Computed values

According to PET-OMat-S (machine-learned potential), AgAl5 [P2/m] has a formation energy of -0.01 eV per atom. At the SevenNet-0 (machine-learned potential) level, CuZn2GaS4 [I-42m] shows a formation energy of -0.69 eV per atom. At the MACE-MPA-0 (machine-learned potential) level, Si3HfO8 [Pmmm] shows a formation energy of -2.85 eV per atom. According to PBE+D3(BJ), an atomically thin sheet of HfVSe2Te2 [Pm] (1-layer-thick film) has a formation energy of -0.63 eV per atom. At the LDA level, hexagonal sodium bismuthide [P6_3/mmc] shows a formation energy of -0.42 eV per atom. As measured, it has a formation enthalpy of -190.5 kJ/mol. At the MACE-MPA-0 (machine-learned potential) level, Ti3Zn3N [Fd-3m] shows a formation energy of -0.74 eV per atom. At the PET-MAD-S 1.6 (machine-learned potential) level, HfZrN2 [P4/mmm] shows a formation energy of -1.94 eV per atom. According to MACE-MPA-0+D3(BJ) (machine-learned potential), K5Sr2P3 [I4/mmm] has a formation energy of -0.54 eV per atom. At the SevenNet-l3i5 (machine-learned potential) level, Ag2GaAlO4 [P-3m1] shows a formation energy of -1.59 eV per atom. According to MACE-MPA-0 (machine-learned potential), cupric oxide [P6_3mc] (remark: doubtful: it relaxed to a cell whose proportions differ from the given one's by over 8%) has a formation energy of -0.57 eV per atom. In experiments on CuO (C2/c), the formation enthalpy is -157 kJ/mol (298 K). At the MACE-MPA-0 (machine-learned potential) level, zinc aluminate spinel [Fd-3m] shows a formation energy of -2.78 eV per atom. Experimentally, it has a formation enthalpy of -2071 kJ/mol (298 K). According to PET-OMAD-S (machine-learned potential), TaTi5C4Si2 [P3m1] has a formation energy of -0.89 eV per atom. According to PBEsol+D3, InAl2BP4 [P3m1] (remark: doubtful: it includes the strain energy of another functional's geometry) has a formation energy of -0.19 eV per atom. At the MACE-MPA-0 (machine-learned potential) level, Sn2Si3Ge5C10 [C2] shows a formation energy of 0.29 eV per atom. At the LDA level, sodium metasilicate [Cmc2_1] (remark: doubtful: it includes the strain energy of another functional's geometry) shows a formation energy of -2.63 eV per atom. Measurements on it find a formation enthalpy of -1554.9 kJ/mol (298 K). According to MACE-MPA-0 (machine-learned potential), L12 LuGa3 has a formation energy of -0.51 eV per atom. Experimentally, it has a formation enthalpy of -209 kJ/mol, or -0.541 eV/atom (high-temperature direct synthesis calorimetry). According to PBEsol, CdB2H8 [P4_2nm] has a formation energy of -0.01 eV per atom. According to r2SCAN, Sn8Se3S5 [Cm] (remark: doubtful: it includes the strain energy of another functional's geometry) has a formation energy of -0.46 eV per atom. At the MACE-MPA-0 (machine-learned potential) level, CsCl-type MgPd shows a formation energy of -0.74 eV per atom. At the PBE+D3(BJ) level, a sheet of In2SeS [Pm] (1 layer) shows a formation energy of -0.47 eV per atom. At the PBEsol level, KInS2 [R-3m] shows a formation energy of -0.94 eV per atom. According to rev-vdW-DF2, an atomically thin sheet of HfZr3S2Se4Te2 has a formation energy of -1.24 eV per atom. According to MACE-MPA-0 (machine-learned potential), Ga3As2Bi [I-4m2] has a formation energy of -0.20 eV per atom. According to r2SCAN+rVV10, SbNbS4 [P-6m2] has a formation energy of -0.57 eV per atom.